Calculated properties

[MACE-MPA-0 (machine-learned potential)] ReFeAs [P-62m, no. 189], at a pressure of 10 GPa: V/N = 13.0 Å3/atom
[PET-OMAD-S (machine-learned potential)] WO3 [Pm-3m], -3% biaxial strain in the (110) plane: V/N = 13.3 Å3/atom [expt.: unstrained WO3 (P21/c): volume 13.24 Å³/atom (diffraction)]
[PET-OMat-S (machine-learned potential)] Hf2TiSiO8 [I-4m2, no. 119], uniaxial strain ε = -1.2% along [110]: V/N = 11.6 Å3/atom
[DFT (LDA)] ordered Al0.5Ga1.5O3 [R3, no. 146], (0001) biaxial strain, ε = -1.5%: V/N = 9.1 Å3/atom